crystal & symmetry & system & method & remark & result & observed \\
\hline
rutile germanium oxide & - & -1% biaxial strain in the (001) plane & PBEsol & - & cell length a 4.391 Å; unit-cell parameter c 2.912 Å; crystal density 6.189 g/cm³; mean nearest-neighbor separation 1.891 Å; smallest first-neighbour distance of oxygen 1.891 Å; longest O–X distance (X = first-shell neighbor) 1.898 Å & unstrained GeO2 (P42/mnm): a = 4.396 Å (298 K, X-ray powder diffraction); unstrained GeO2 (tetragonal, P42/mnm): density 6.239 g/cm³ (298 K) \\
Ti2V2Si3Pd & Pm & +2% uniaxial strain along [001] & r2SCAN & - & cell length a 5.100 Å; b-axis lattice constant 3.571 Å; unit-cell parameter c 6.454 Å; crystal density 5.494 g/cm³; mean nearest-neighbor separation 2.456 Å; smallest first-neighbour distance of palladium 2.351 Å & - \\
Au$_3$Ag$_2$Cu$_2$Al$_2$ & P3m1 & at 3 GPa & PBEsol & - & cell length a 4.357 Å; unit-cell parameter c 8.151 Å; crystal density 12.24 g/cm³; mean nearest-neighbor separation 2.611 Å; smallest first-neighbour distance of copper 2.520 Å; longest Cu–X distance (X = first-shell neighbor) 3.154 Å & - \\
TaMo$_3$N$_4$ & P2/m & +0.75% uniaxial strain along [001] & r2SCAN & - & cell length a 4.941 Å; b-axis lattice constant 2.879 Å; unit-cell parameter c 5.763 Å; crystal density 10.63 g/cm³; mean nearest-neighbor separation 2.189 Å; smallest first-neighbour distance of tantalum 2.191 Å & - \\
MnSiCO & Cm & - & PBE & - & cell length a 5.346 Å; b-axis lattice constant 3.145 Å; unit-cell parameter c 5.382 Å; crystal density 4.076 g/cm³; mean nearest-neighbor separation 1.858 Å; lattice parameter β (conventional cell) 90.21 ° & - \\
W$_4$GaAlC$_2$ & P$\bar{6}$m2 & - & PBEsol & - & cell length a 3.004 Å; unit-cell parameter c 13.41 Å; crystal density 13.57 g/cm³; mean nearest-neighbor separation 2.275 Å; smallest first-neighbour distance of tungsten 2.114 Å; longest W–X distance (X = first-shell neighbor) 2.114 Å & - \\
Pb$_2$ZrSnO$_6$ & Pmm2 & -1% biaxial strain in the (001) plane & PBE & - & cell length a 4.107 Å; b-axis lattice constant 8.165 Å; unit-cell parameter c 4.293 Å; crystal density 8.309 g/cm³; mean nearest-neighbor separation 2.132 Å; smallest first-neighbour distance of zirconium 1.970 Å & - \\
NbV & Cmmm & -2.4% biaxial strain in the (010) plane & PBE & - & cell length a 3.132 Å; b-axis lattice constant 4.767 Å; unit-cell parameter c 4.170 Å; crystal density 7.673 g/cm³; mean nearest-neighbor separation 2.608 Å; smallest first-neighbour distance of niobium 2.608 Å & - \\
HfZrCrN3 & Imm2 & at 8 GPa & PBEsol & doubtful & cell length a 2.996 Å; b-axis lattice constant 3.518 Å; unit-cell parameter c 11.80 Å; crystal density 9.712 g/cm³; mean nearest-neighbor separation 1.967 Å; smallest first-neighbour distance of chromium 1.759 Å & - \\
Mg$_{17}$Gd$_6$Sn$_6$C & Fm$\bar{3}$m & - & PBE+U & - & cell length a 14.20 Å & - \\
SnSi$_3$O$_8$ & C2/m & +0.5% biaxial strain in the (100) plane & r2SCAN & - & cell length a 8.518 Å; b-axis lattice constant 5.694 Å; unit-cell parameter c 4.368 Å; crystal density 5.190 g/cm³; mean nearest-neighbor separation 1.808 Å; smallest first-neighbour distance of silicon 1.764 Å & - \\
Ti2Co2NiSi4 & P3m1 & -1.5% biaxial strain in the (11-20) plane & PBEsol & - & cell length a 3.717 Å; unit-cell parameter c 9.986 Å; crystal density 5.262 g/cm³; mean nearest-neighbor separation 2.313 Å; smallest first-neighbour distance of nickel 2.312 Å; longest Ni–X distance (X = first-shell neighbor) 2.462 Å & - \\
BiRuO$_3$ & R3c & +1.6% biaxial strain in the (0001) plane & PBE & - & cell length a 5.889 Å; unit-cell parameter c 12.48 Å; crystal density 9.516 g/cm³; mean nearest-neighbor separation 2.145 Å; smallest first-neighbour distance of oxygen 2.080 Å; longest O–X distance (X = first-shell neighbor) 2.097 Å & - \\
Ga$_3$AlO$_6$ & Cm & +3.6% uniaxial strain along [100] & PBEsol & - & cell length a 12.59 Å; b-axis lattice constant 2.978 Å; unit-cell parameter c 5.709 Å; crystal density 5.314 g/cm³; mean nearest-neighbor separation 1.862 Å; smallest first-neighbour distance of gallium 1.835 Å & - \\
AgGaOS & Pmm2 & -3.6% biaxial strain in the (010) plane & PBEsol & - & cell length a 3.152 Å; b-axis lattice constant 3.775 Å; unit-cell parameter c 5.474 Å; crystal density 5.753 g/cm³; mean nearest-neighbor separation 2.074 Å; smallest first-neighbour distance of sulfur 2.271 Å & - \\
InTlSe$_2$ & I4/mcm & -0.75% biaxial strain in the (001) plane & LDA & - & cell length a 7.502 Å; unit-cell parameter c 6.959 Å; crystal density 8.093 g/cm³; mean nearest-neighbor separation 2.858 Å; smallest first-neighbour distance of indium 3.217 Å; longest In–X distance (X = first-shell neighbor) 3.751 Å & unstrained InTlSe2 (I4/mcm): a = 8.075 Å; unstrained InTlSe2 (tetragonal, I4/mcm): density 7.18 g/cm³ (single crystal, 293 K) \\
Sc$_3$InN$_4$ & R$\bar{3}$m & +0.8% uniaxial strain along [0001] & PBEsol & - & cell length a 3.202 Å; unit-cell parameter c 31.34 Å; crystal density 5.472 g/cm³; mean nearest-neighbor separation 2.250 Å; smallest first-neighbour distance of scandium 2.230 Å; longest Sc–X distance (X = first-shell neighbor) 2.260 Å & - \\
Ga$_4$PAsSb$_2$ & Pm & -2.4% uniaxial strain along [100] & PBE & - & cell length a 5.753 Å; b-axis lattice constant 4.219 Å; unit-cell parameter c 8.466 Å; crystal density 5.077 g/cm³; mean nearest-neighbor separation 2.482 Å; smallest first-neighbour distance of phosphorus 2.389 Å & - \\
TaNi$_3$GeSi$_3$ & Pm & +0.75% biaxial strain in the (001) plane & PBEsol & - & cell length a 5.704 Å; b-axis lattice constant 2.923 Å; unit-cell parameter c 6.381 Å; crystal density 8.024 g/cm³; mean nearest-neighbor separation 2.360 Å; smallest first-neighbour distance of germanium 2.443 Å & - \\
zinc-blende GaAs & F-43m & - & PBE & - & cell length a 5.747 Å; crystal density 5.061 g/cm³; mean nearest-neighbor separation 2.489 Å & a = 5.65 Å (zincblende, 298 K), density 5.3161 g/cm³ (298 K, given as specific gravity) \\
HfZr4N5 & C2/m & - & PBE & - & cell length a 10.77 Å; b-axis lattice constant 3.235 Å; unit-cell parameter c 7.947 Å; crystal density 8.457 g/cm³; mean nearest-neighbor separation 2.269 Å; lattice parameter β (conventional cell) 119.6 ° & - \\
zirconium oxide & C2/m & - & PBEsol & - & cell length a 13.22 Å; b-axis lattice constant 3.976 Å; unit-cell parameter c 7.030 Å; crystal density 4.634 g/cm³; mean nearest-neighbor separation 2.003 Å; lattice parameter β (conventional cell) 107.1 ° & ZrO2 (phase not stated): density 6.1 g/cm³ (structural zirconia ceramic) \\
LiCrPBr & P3m1 & +1.5% biaxial strain in the (0001) plane & PBEsol & - & cell length a 3.572 Å; unit-cell parameter c 6.410 Å; crystal density 3.981 g/cm³; mean nearest-neighbor separation 2.521 Å; smallest first-neighbour distance of lithium 2.614 Å; longest Li–X distance (X = first-shell neighbor) 2.775 Å & - \\
Ge11Si & Cm & -0.5% biaxial strain in the (010) plane & PBEsol & - & cell length a 17.30 Å; b-axis lattice constant 4.023 Å; unit-cell parameter c 7.984 Å; crystal density 5.079 g/cm³; mean nearest-neighbor separation 2.434 Å; smallest first-neighbour distance of silicon 2.405 Å & - \\
L21 TiCo$_2$Sn & - & at 1.5 GPa & PBE & - & cell length a 6.069 Å; crystal density 8.451 g/cm³; mean nearest-neighbor separation 2.628 Å; smallest first-neighbour distance of titanium 2.628 Å; longest Ti–X distance (X = first-shell neighbor) 2.628 Å; ΔV/V -0.887 % & TiCo2Sn (AlCu2Mn type, Fm-3m) at ambient pressure: density 8.49 g/cm³ (X-ray density); TiCo2Sn (Fm-3m) at ambient pressure: a = 6.072 Å (295 K, X-ray powder diffraction) \\
Tl$_2$Al$_2$SSe$_3$ & P3m1 & -0.8% uniaxial strain along [1-100] & PBE+D3(BJ) & - & cell length a 3.847 Å; unit-cell parameter c 16.18 Å; crystal density 5.829 g/cm³; mean nearest-neighbor separation 2.550 Å; smallest first-neighbour distance of aluminum 2.469 Å; longest Al–X distance (X = first-shell neighbor) 2.642 Å & - \\
InGa$_2$AlAs$_4$ & R3m & -3% uniaxial strain along [0001] & PBE & - & cell length a 4.165 Å; unit-cell parameter c 39.42 Å; crystal density 4.887 g/cm³; mean nearest-neighbor separation 2.475 Å; smallest first-neighbour distance of aluminum 2.432 Å; longest Al–X distance (X = first-shell neighbor) 2.509 Å & - \\
HfTi$_3$CN & Amm2 & - & PBEsol & - & cell length a 3.118 Å; b-axis lattice constant 6.981 Å; unit-cell parameter c 7.285 Å; crystal density 7.290 g/cm³; mean nearest-neighbor separation 2.107 Å; smallest first-neighbour distance of carbon 2.095 Å & - \\
ZrW5N6 & P-31m & -1% uniaxial strain along [1-100] & PBE & - & cell length a 4.967 Å; unit-cell parameter c 5.831 Å; crystal density 14.48 g/cm³; mean nearest-neighbor separation 2.192 Å; smallest first-neighbour distance of tungsten 2.175 Å; longest W–X distance (X = first-shell neighbor) 2.227 Å & - \\
Ba$_2$ZrPbO$_6$ & P4/mmm & - & LDA & - & cell length a 5.930 Å; unit-cell parameter c 4.214 Å; crystal density 7.499 g/cm³; mean nearest-neighbor separation 2.253 Å & - \\
Sc$_6$NiTe$_2$ & P$\bar{6}$2m & -1.6% uniaxial strain along [11-20] & PBEsol & - & cell length a 7.706 Å; unit-cell parameter c 3.697 Å; crystal density 5.163 g/cm³; mean nearest-neighbor separation 2.790 Å; smallest first-neighbour distance of nickel 2.576 Å; longest Ni–X distance (X = first-shell neighbor) 2.652 Å & unstrained Sc6NiTe2 (P-62m): a = 7.741 Å (polycrystal, 295 K, powder X-ray diffraction) \\
SnPt$_3$S$_2$Se$_6$ & - & 2D sheet & PBE & - & cell length a 3.728 Å; b-axis lattice constant 12.88 Å; mean nearest-neighbor separation 2.491 Å; thickness t measured between outermost atomic centres 3.106 Å; smallest first-neighbour distance of selenium 2.526 Å; longest Se–X distance (X = first-shell neighbor) 2.728 Å & - \\